Q: What does optB88-vdW give for Fe1 Ga2 Hf2 in P4/mbm, #127?
A: The mean density of states in a window of roughly ±0.2 eV centred on EF is 0.603 states/eV per atom, the spin polarization near EF is -12.32 % and the largest atomic spin magnetic moment is 1.571 μ_B.

Q: What does PET-OMat-S (machine-learned potential) give for Al5 Co2 Nb1 in I4/mmm, #139?
A: The softest optical mode frequency at q = 0 (negative if unstable) is 149.8 1/cm.

Task: estimate the HSE06 result for Y2ScInN4 in Pmmm.
Answer: calculated E_gap 1.77 eV

Task: estimate the LDA result for Ge1 Pd1 Se4 in P2/m, #10.
Answer: mean density of states in a window of roughly ±0.2 eV centred on EF 0.236 states/eV per atom

Measurements on O1 Sr1 (Fm-3m) find a volume of 17.18 Å³/atom (diffraction).
Task: estimate the PET-OMat-S+D3(BJ) (machine-learned potential) result for O1 Sr1 in P6_3/mmc, #194.
Answer: cell volume per atom 16.9 A^3/atom

Q: What does LDA give for Al1 Li1 S2 in R3m, #160?
A: The me* is 0.37 m₀.

Q: What does r2SCAN give for Ca1 Co1 La2 O6 in R-3, #148?
A: The mean density of states in a window of roughly ±0.2 eV centred on EF is 0.520 states/eV per atom, the spin polarization near EF is -100 %, the Voigt–Reuss–Hill shear modulus is 57.29 GPa, the modulus of elasticity (Hill average) is 152.2 GPa, the elastic modulus C11 is 228.4 GPa and the elastic modulus C12 is 109.1 GPa.

Q: What does PBEsol give for Ag1 N4 Na1 Ta2 in C2, #5 (atomic ordering with C2 symmetry) (remark: doubtful: it relaxed to a cell whose proportions differ from the given one's by over 8%)?
A: The ΔEf is -0.70 eV atom⁻¹.

Task: estimate the optB88-vdW result for In2 Pd3 Sn3 in R-3m, #166 (at 10 GPa).
Answer: mean density of states in a window of roughly ±0.2 eV centred on EF 0.349 states/eV per atom

Q: What does BLYP give for Ca1 Cu1 Ge3 Pd2 Sr1 in P1, #1 (under uniaxial strain of +2% in the [001] direction, other dimensions fixed)?
A: The mean density of states in a window of roughly ±0.4 eV centred on EF is 0.562 states/eV per atom.

Q: What does r2SCAN give for Ag1 Au1 Fr1 K1 Te2 in P3m1, #156?
A: The unit cell dimension a is 4.775 angstrom, the unit-cell parameter c is 10.63 angstrom, the mass density is 6.502 g/cm3 and the ⟨dNN⟩ is 3.114 angstrom.

Q: What does PBEsol give for O4 Sr1 W1 in P2/c, #13 (+3% [001] uniaxial strain)?
A: The calculated E_gap is 3.14 eV.

Q: What does HSE06 give for Lu1 Sc1 Si1 in I4/mmm, #139 (biaxial ε∥ = -3%, (001) plane)?
A: The mean density of states in a window of roughly ±0.2 eV centred on EF is 0.654 states/eV per atom.

Q: What does LDA give for NbPt2SSe5 in P3m1 (remark: doubtful: it includes the strain energy of another functional's geometry)?
A: The ΔEf is -0.53 eV atom⁻¹.

Task: estimate the SevenNet-l3i5 (machine-learned potential) result for Fe3 Pd1 Pt2 in P3m1, #156.
Answer: elastic modulus C44 20.94 GPa, isotropic Poisson ratio (VRH) 0.346, isotropic aggregate VP 3.706 km s⁻¹, shear sound speed (polycrystalline) 1.798 km s⁻¹ and Debye temperature (elastic) 251.9 K

Task: estimate the PBEsol result for B1 Fe2 Ni1 in I-4, #82 (+1.5% [100] uniaxial strain).
Answer: calculated E_gap 0.00 eV

Q: What does r2SCAN give for As1 Ga1 In3 P3 in Pm, #6?
A: The cell volume per atom is 25.0 A^3/atom.

In the lab, BaNiO3 (P63/mmc) shows a volume of 13.20 Å³/atom (diffraction).
Q: What does r2SCAN give for 2H-BaNiO3 in P6_3/mmc, #194?
A: The cell volume per atom is 13.2 A^3/atom.

In experiments on CsCdCl3 (Pm-3m), the volume is 28.12 Å³/atom (diffraction).
Task: estimate the MACE-MPA-0 (machine-learned potential) result for cubic perovskite CsCdCl3.
Answer: cell volume per atom 30.5 A^3/atom

Task: estimate the PET-OMat-S (machine-learned potential) result for CoCu in P-3m1.
Answer: elastic modulus C11 287.0 GPa, elastic modulus C12 118.7 GPa, elastic modulus C13 82.54 GPa, elastic modulus C33 350.7 GPa and elastic modulus C44 33.87 GPa

Q: What does r2SCAN give for Na1 O2 Ta1 in P6_3/mmc, #194?
A: The mh* (harmonic average over directions) is 0.652 m₀.

Task: estimate the HSE06 result for Y3Co2Sn4 in P-6.
Answer: calculated E_gap 0.00 eV

Experiment gives unstrained NaO4I (scheelite structure, I41/a) a static permittivity of 6.3 (polycrystal, 298 K).
Task: estimate the PBEsol result for scheelite-type NaO4I (biaxial ε∥ = +0.5%, (001) plane).
Answer: static relative permittivity 9.3

Q: What does r2SCAN give for Al3 Ru4 Ti1 in P4/mmm, #123?
A: The cell volume per atom is 13.6 A^3/atom.

Task: estimate the vdW-DF-C09 result for Cd2 Pd3 Sc1 in P4/mmm, #123.
Answer: cell volume per atom 16.8 A^3/atom

Q: What does r2SCAN give for Cu10 Ni5 Ti1 in Cmmm, #65?
A: The cell volume per atom is 11.4 A^3/atom.

Task: estimate the MACE-MPA-0 (machine-learned potential) result for InAl3SbAs3 in Pmm2.
Answer: ΔEf -0.32 eV atom⁻¹

Q: What does LDA give for TlInF6 in R-3?
A: The elastic modulus C33 is 83.11 GPa, the elastic modulus C44 is 31.46 GPa, the isotropic Poisson ratio (VRH) is 0.374, the isotropic aggregate VP is 3.706 km s⁻¹, the shear sound speed (polycrystalline) is 1.663 km s⁻¹ and the Debye temperature (elastic) is 234.9 K.

Q: What does PBEsol give for RbPrSe2 in R-3m (+2.4% biaxial strain in the (10-10) plane, other dimensions held)?
A: The ⟨dNN⟩ is 3.084 angstrom, the shortest Rb nearest-neighbour distance is 3.479 angstrom and the distance from rubidium to the furthest atom in its first coordination sphere is 3.522 angstrom.

Q: What does HSE06 give for WRu3CoSi5 in P4mm?
A: The softest optical mode frequency at q = 0 (negative if unstable) is 56.84 1/cm.

Q: What does PBEsol give for Ag1 Al1 Cd1 Te3 in Cm, #8 (biaxial ε∥ = -0.8%, (001) plane)?
A: The energy relative to the unstrained structure is 0.779 meV/atom and the avg. in-plane stress (+ = tension) is -0.466 GPa.

Q: What does PBEsol give for C14 Laves phase TiCr2 (biaxial ε∥ = -1.5%, (10-10) plane)?
A: The mean density of states in a window of roughly ±0.4 eV centred on EF is 0.737 states/eV per atom, the energy relative to the unstrained structure is 6.470 meV/atom and the avg. in-plane stress (+ = tension) is -5.479 GPa.